Computed values

* Cu3TaSe3S (space group R3m): revPBE formation energy from the elements -0.53 eV per atom
* KNiSnO4 (space group Pnma): PBE+U formation energy from the elements -1.48 eV per atom
* RuVO3 (space group R3c): PBE+rVV10L (remark: not the ground state; doubtful: it includes the strain energy of another functional's geometry) formation energy from the elements -1.65 eV per atom
* In2GaP3 (space group Cc): MACE-MPA-0 (machine-learned potential) formation energy from the elements -0.29 eV per atom
* YGa2AlO6 (space group Cm): GGA-PBEsol formation energy from the elements -2.56 eV per atom
* MoP (space group P63/mmc), started as NiAs type: GGA-PBE formation energy from the elements -0.63 eV per atom
* In3Ga2AlP6 (space group P3m1): TPSS (remark: doubtful: it includes the strain energy of another functional's geometry) formation energy from the elements -0.30 eV per atom
* WSiC2 (space group P63mc): r2SCAN meta-GGA (remark: doubtful: it includes the strain energy of another functional's geometry) formation energy from the elements 0.26 eV per atom
* L12 AuCu3: PW91 formation energy from the elements -0.02 eV per atom [measured: formation enthalpy = -29 kJ/mol, or -0.074 eV/atom (320 K)]
* ZnPbSSe (space group R3m): GGA-PBEsol formation energy from the elements -0.46 eV per atom
* Ag3Cu3Sn2 (space group Amm2): SevenNet-0 (machine-learned potential) formation energy from the elements 0.03 eV per atom
* Sc2Ge2Te5 (space group P-3m1): PET-MAD-S 1.6 (machine-learned potential) (remark: doubtful: it includes the strain energy of another functional's geometry) formation energy from the elements -0.77 eV per atom
* Ge3Si (space group P-4m2): GGA-PBEsol (remark: doubtful: it includes the strain energy of another functional's geometry) formation energy from the elements 0.02 eV per atom
* NbTi2Si6 (space group C222): revTPSS (remark: doubtful: it includes the strain energy of another functional's geometry) formation energy from the elements -0.71 eV per atom
* RuNiGeSi (space group Pm): DFT-LDA (remark: doubtful: it includes the strain energy of another functional's geometry) formation energy from the elements -0.44 eV per atom
* TaMoSe4 (space group P-6m2): DFT-LDA (remark: doubtful: it includes the strain energy of another functional's geometry) formation energy from the elements -0.76 eV per atom
* LiAlSn2O6 (space group Pmm2): SevenNet-0 (machine-learned potential) formation energy from the elements -1.79 eV per atom
* Sr2SnTiO6 (space group P4/mmm): GGA-PBE formation energy from the elements -2.66 eV per atom
* Ag2TaNbO6 (space group R-3): PW91 (remark: doubtful: it includes the strain energy of another functional's geometry) formation energy from the elements -2.00 eV per atom
* WMoO6 (space group P2_1/m): DFT-LDA (remark: doubtful: it includes the strain energy of another functional's geometry) formation energy from the elements -2.34 eV per atom
* MgAs2O6 (space group P4_2/mnm): GGA-PBEsol formation energy from the elements -1.63 eV per atom
* Ba3SmCrTe6 (space group R-3c): GGA-PBE formation energy from the elements -1.59 eV per atom
* InGa3S4 (space group P3m1): GGA-PBEsol (remark: doubtful: it includes the strain energy of another functional's geometry) formation energy from the elements -0.61 eV per atom
* BaYAs (space group I4/mmm): SevenNet-l3i5 (machine-learned potential) formation energy from the elements -0.67 eV per atom
* CoAl2 (space group I4/mmm): RPBE formation energy from the elements -0.41 eV per atom
* ZrAg (space group Pm-3m): PET-OMat-S (machine-learned potential) formation energy from the elements 0.01 eV per atom
* CdPb5S6 (space group Cmm2): rev-vdW-DF2 formation energy from the elements -0.53 eV per atom
* SnGa4Te7 (space group P-3m1): PBE+D3(BJ) formation energy from the elements -0.20 eV per atom
* GaBN2 (space group P-62m): DFT-LDA (remark: doubtful: it includes the strain energy of another functional's geometry) formation energy from the elements -0.80 eV per atom
* CaZn3O4 (space group R3m): MACE-MPA-0 (machine-learned potential) formation energy from the elements -1.84 eV per atom
* WZrS4 (space group P-6m2): optB88-vdW (remark: doubtful: it includes the strain energy of another functional's geometry) formation energy from the elements -1.23 eV per atom
* Mn2V2GeSi (space group P4mm): SevenNet-l3i5 (machine-learned potential) (remark: not the ground state) formation energy from the elements -0.31 eV per atom